(001)-oriented TlCO2H surface [Pnna], 5.8 Å thin film; GAM; IP: 6.30 eV
BaCaZnSb$_{2}$ [Cmc2$_{1}$, orthorhombic], Ge-on-Sb substitution (8-fold site), site fraction 1/12; HSE06 hybrid DFT (remark: doubtful: the k-mesh, or the interpolation on it, may be too coarse); theoretical widest DOS gap near the Fermi level E$_{F}$: 0.326 eV
r-BN [R3m], neutral He interstitial, 50-atom cell; GW (G0W0 from r²SCAN); theoretical widest DOS gap near the Fermi level E$_{F}$: 5.763 eV; theoretical HOMO-LUMO energy gap ΔE$_{HL}$: 5.763 eV; vs experiment: undoped BN (3-layer polytype, R3m): optical gap = 5.95 eV (8 K, micro-photoluminescence)
beryllium diphosphide (BeP$_{2}$) [P2$_{1}$/c, monoclinic], (100) surface plane, film 7.9 angstroms in thickness; DFT (PBEsol); IP: 5.12 eV
LaSeO3F [P21/m], (010) surface, 11.1 Å film; DFT (PBEsol) (remark: doubtful: the cells may differ in a second way, such as a distortion that only some of them made, so their differences needn't come from the stated change); IP: 6.49 eV
MgSc$_{2}$Ir (110) surface [P4/mmm, tetragonal], film 4.4 angstroms in thickness; DFT (PBEsol); E$_{surf}$: 1.19 J/m2
ZrAuInSn [Pmmm], neutral In vacancy, 32-atom cell; HSE06 hybrid DFT; density of states N(E) averaged over approximately E$_{F}$ ± 0.4 eV: 0.336 states/eV per atom
MgHg$_{2}$Te$_{3}$ (010) surface [Cc, monoclinic], film 20.6 angstroms in thickness; HISS; theoretical band gap: 1.63 eV
ScTi$_{2}$Co$_{3}$ (101) surface [P4/mmm, tetragonal], film 11.3 angstroms in thickness; vdW-DF2 (remark: doubtful: the cells may be in different spin or electronic states, so their differences needn't come from the stated change); degree of spin polarisation around E$_{F}$: -3.11 %
Pd$_{12}$InSb$_{3}$ [P4/mmm, tetragonal], Sn-on-Sb substitution (site 1 of 2), site fraction 1/6; r²SCAN+SOC; density of states N(E) averaged over approximately E$_{F}$ ± 0.4 eV: 0.382 states/eV per atom
Pd$_{4}$As (001) surface [P$\bar{4}$2$_{1}$c, tetragonal], film 11.3 angstroms in thickness; HSE06 hybrid DFT; density of states N(E) averaged over approximately E$_{F}$ ± 0.2 eV: 0.415 states/eV per atom
MoMn$_{2}$B$_{4}$ (100) surface [Immm, orthorhombic], film 6.0 angstroms in thickness; DFT (PBEsol); net spin moment: 0.60 μB per atom
Ba$_{2}$MgBi$_{2}$ [C2/c, monoclinic], Na-on-Mg substitution, site fraction 1/6; r2SCAN meta-GGA; lattice parameter a: 10.43 Å; cell parameter along the b axis: 14.65 Å; lattice parameter c: 7.239 Å; mean distance between the dopant and its 4 nearest neighbours: 3.074 Å; relative change in volume per atom: 0.517 %
Hf$_{5}$VNb$_{2}$Co$_{4}$ [I4/mmm, tetragonal]; HSE12s; density of states N(E) averaged over approximately E$_{F}$ ± 0.4 eV: 0.509 states/eV per atom; degree of spin polarisation around E$_{F}$: 10.96 %; max. atomic spin moment m$_{s}$: 1.743 μB
1T-tantalum disulfide; DFT-LDA; density of states N(E) averaged over approximately E$_{F}$ ± 0.4 eV: 0.472 states/eV per atom
Fe$_{5}$Co$_{3}$ [P4/mmm, tetragonal], neutral Co monovacancy (site 1 of 2), supercell size: 32 atoms, chemical potential limit: Fe-rich; r²SCAN+rVV10 (remark: doubtful: it includes the strain energy of another functional's geometry); energy of formation: 1.93 eV
CdZnTe$_{2}$ [P3m1, trigonal], neutral Te antisite on the Zn site, 36-atom supercell, referenced to the pure elements; AM05 (remark: doubtful: it includes the strain energy of another functional's geometry); energy of formation: 2.12 eV
scandium aluminate (ScAlO$_{3}$) [P2$_{1}$/m, monoclinic]; rigid-ion Morse (force field); G$_{VRH}$: 71.01 GPa; aggregate Young's modulus Y (VRH): 186.3 GPa; Poisson's ratio (Voigt–Reuss–Hill average): 0.311; longitudinal wave speed c$_{L}$ in a polycrystal: 8.698 km/s; transverse acoustic velocity v$_{T}$ in polycrystalline form: 4.551 km/s; Debye temperature from elastic constants: 669.2 K; vs experiment: ScAlO3 (Pnma): transverse speed of sound = 4.86 km/s (polycrystal, bulk density 4.15 g/cm3); ScAlO3 (perovskite, Pnma): shear modulus = 140 GPa (isotropic aggregate value), longitudinal speed of sound = 10.08 km/s (isotropic aggregate value)
Li$_{3}$ClI$_{2}$ (100) surface [Imm2, orthorhombic], film 4.3 angstroms in thickness; r2SCAN meta-GGA; IP: 7.14 eV
CdZnSn$_{2}$Sb$_{4}$ [Ama2, orthorhombic]; DFT-LDA; density of states N(E) averaged over approximately E$_{F}$ ± 0.4 eV: 0.188 states/eV per atom
FeAl6Si2 [P-62m]; MACE-MPA-0 (machine-learned potential); B$_{0}$: 90 GPa
PdNi2 [P-3m1]; r²SCAN+rVV10; density of states N(E) averaged over approximately E$_{F}$ ± 0.2 eV: 1.007 states/eV per atom; degree of spin polarisation around E$_{F}$: -66.60 %; max. atomic spin moment m$_{s}$: 0.949 μB
SnGeSe4 [P-42c]; vdW-DF-C09; theoretical widest DOS gap near the Fermi level E$_{F}$: 0.579 eV; theoretical HOMO-LUMO energy gap ΔE$_{HL}$: 0.579 eV
KScSe$_{2}$ (10$\bar{1}$0) surface [P$\bar{3}$m1, trigonal], film 13.6 angstroms in thickness; DFT-LDA (remark: doubtful: it includes the strain energy of another functional's geometry); E$_{surf}$: 0.54 J/m2
Cs$_{4}$HgP$_{2}$ [R$\bar{3}$m, rhombohedral], neutral P antisite on the Hg site, 28-atom host supercell; DFT-LDA; theoretical HOMO-LUMO energy gap ΔE$_{HL}$: 0.000 eV
Ga2Ti2O7 [P21/c], neutral Ti vacancy, 44-atom cell; HSE06 hybrid DFT; theoretical widest DOS gap near the Fermi level E$_{F}$: 2.208 eV; theoretical HOMO-LUMO energy gap ΔE$_{HL}$: 1.206 eV; M$_{tot}$ per cell: 2 μB; max. atomic spin moment m$_{s}$: 0.601 μB
MnIr$_{2}$Al$_{4}$, (0001) slab, around 13 Å in thickness, indices relative to the ordered structure's axes, outermost Al exchanged for In; r2SCAN meta-GGA (remark: doubtful); electron work function: 3.96 eV
PdNiCu (110) surface [I4mm, tetragonal], film 3.7 angstroms in thickness; vdW-DF-cx; density of states N(E) averaged over approximately E$_{F}$ ± 0.2 eV: 1.582 states/eV per atom; degree of spin polarisation around E$_{F}$: -72.44 %; max. atomic spin moment m$_{s}$: 0.727 μB
weissbergite (TlSbS2) [P-1], (100) surface, 8.6 Å film; DFT-LDA; conduction band minimum below the vacuum level: 3.99 eV
ScFe$_{4}$As$_{2}$ [P4$_{2}$/mnm, tetragonal]; PET-OMat-S (machine-learned potential); min. optical phonon freq. at Γ (imag. as negative): 109.6 cm-1
W3MoSe4Te4 [P-6m2], Nb substituting for Mo, 1 in 4; r2SCAN meta-GGA; theoretical widest DOS gap near the Fermi level E$_{F}$: 0.256 eV; theoretical HOMO-LUMO energy gap ΔE$_{HL}$: 0.000 eV
beta-zirconium monosilicide; vdW-DF2; density of states N(E) averaged over approximately E$_{F}$ ± 0.4 eV: 0.380 states/eV per atom